{"formula": "NaMgAsO4", "sg": "I-4", "xc": "r²SCAN+D3(BJ)-ATM", "mean electron effective mass [m_e]": 0.48}
{"formula": "Ca2RuZn3", "sg": "R-3m", "xc": "vdW-DF-cx", "density of states within about 0.4 eV of the Fermi level [states/eV per atom]": 0.507}
{"formula": "Co2Ge2TaTi", "sg": "P4mm, No. 99", "xc": "SevenNet-0 (machine-learned potential)", "remark": "doubtful: it relaxed to a cell whose proportions differ from the given one's by over 8%", "elastic constant C11 [GPa]": 184.6, "elastic constant C12 [GPa]": 136.4, "elastic constant C13 [GPa]": 142.3, "elastic constant C33 [GPa]": 315.9, "elastic constant C44 [GPa]": -22.49}
{"formula": "Ba3Lu2O7", "sg": "I4/mmm, No. 139", "xc": "DFT (PBEsol)", "remark": "without LO-TO splitting", "highest zone-center phonon frequency [cm-1]": 543}
{"formula": "NaRb2TlBr6", "sg": "R-3", "xc": "DD-PBE0", "theoretical band gap [eV]": 3.22}
{"formula": "Ir2ZnZr", "sg": "I4/mmm, No. 139", "xc": "BLYP", "density of states within about 0.4 eV of the Fermi level [states/eV per atom]": 0.337}
{"formula": "C5Si3", "sg": "Cm", "xc": "HSE06 hybrid DFT", "lowest optical phonon at the zone centre (negative if imaginary) [cm⁻¹]": 283.6}
{"formula": "Mn2S4Sn", "sg": "Cmmm, No. 65", "case": "[010], [100] shear strain component = +0.75%", "xc": "DFT (PBEsol)", "lowest optical phonon at the zone centre (negative if imaginary) [cm⁻¹]": 69.63}
{"formula": "Ra2AsI", "sg": "R-3m", "xc": "r2SCAN meta-GGA", "mean electron effective mass [m_e]": 0.46}
{"formula": "ordered AlP0.6Sb0.4", "sg": "Imm2, No. 44", "xc": "PET-OMAD-S (machine-learned potential)", "shear modulus (Hill average) [GPa]": 33.69, "Young's modulus (Hill average) [GPa]": 86.61, "Poisson's ratio (Hill average)": 0.285, "Vickers hardness (empirical estimate) [GPa]": 5.087, "longitudinal speed of sound in a polycrystal [km/s]": 5.801, "transverse speed of sound in a polycrystal [km/s]": 3.179}
{"formula": "AsBiNbTa", "sg": "Pc, No. 7", "xc": "optB88-vdW", "density of states within about 0.2 eV of the Fermi level [states/eV per atom]": 0.264}
{"formula": "ordered Hf0.5Zr0.5O2", "sg": "Pc, No. 7", "xc": "DFT (PBEsol)", "volume [Å³/atom]": 11.5}
{"formula": "Ca2S3Y", "sg": "P-3m1, No. 164", "case": "-3% axial strain in the [0001] direction", "xc": "r2SCAN meta-GGA", "remark": "without LO-TO splitting", "highest zone-center phonon frequency [cm-1]": 312}
{"formula": "AlGa2N2P", "sg": "Imm2, No. 44", "case": "biaxially strained by +2.4% in the (001) plane", "xc": "HSE06 hybrid DFT", "theoretical smallest direct gap [eV]": 1.358}
{"formula": "Al2ScZr3", "sg": "P-4m2, No. 115", "xc": "DFT (PBEsol)", "lowest optical phonon at the zone centre (negative if imaginary) [cm⁻¹]": 85.31, "resistivity from phonons at 300 K (in the basal plane) [μΩ cm]": 62.99, "resistivity from phonons at 300 K (along c) [μΩ cm]": 87.51, "electron-phonon coupling constant λ": 0.603, "electrons' mean free path at 300 K [nm]": 2.968}
{"formula": "BaCdHP", "sg": "P6_3mc, No. 186", "xc": "r2SCAN meta-GGA", "static dielectric constant": 13.6}
{"formula": "N2OSi2", "sg": "Cmc2_1, No. 36", "case": "biaxially strained by +4.5% in the (001) plane", "xc": "r2SCAN meta-GGA", "volume [Å³/atom]": 12.7, "experimental value": "unstrained N2OSi2 (Cmc21): volume 11.70 Å³/atom (diffraction)"}
{"formula": "Ca2O7Zn5", "sg": "R3m, No. 160", "xc": "HSE06 hybrid DFT", "theoretical smallest direct gap [eV]": 2.480}
{"formula": "WMo8", "sg": "I4/mmm", "case": "+1.2% biaxial strain in the (100) plane", "xc": "r2SCAN meta-GGA", "volume [Å³/atom]": 15.9}
{"formula": "CaPt2SnTi", "sg": "I-4m2, No. 119", "xc": "HISS", "bulk modulus [GPa]": 121}
{"formula": "hexagonal LiO", "sg": "P63/mmc", "case": "+2% biaxial strain in the (11-20) plane", "xc": "HISS", "theoretical band gap [eV]": 5.47, "experimental value": "unstrained LiO (P63/mmc): optical gap 3.0 eV (powder, 295 K, UV/Vis diffuse reflectance)"}
{"formula": "AlSnTe3", "sg": "P-31m, No. 162", "case": "using the AlGeTe3 cell parameters", "xc": "r²SCAN+rVV10", "remark": "without LO-TO splitting", "highest zone-center phonon frequency [cm-1]": 300}
{"formula": "Cd2SSe", "sg": "I41/amd", "case": "-1.5% biaxial strain in the (001) plane", "xc": "DFT-LDA", "density of states within about 0.2 eV of the Fermi level [states/eV per atom]": 0.262, "energy relative to the unstrained cell [meV/atom]": 4.834, "mean in-plane stress, positive in tension [GPa]": -2.599}
{"formula": "In3S6Sc2Y", "sg": "C2/m, No. 12", "xc": "HSE06 hybrid DFT", "theoretical smallest direct gap [eV]": 1.716}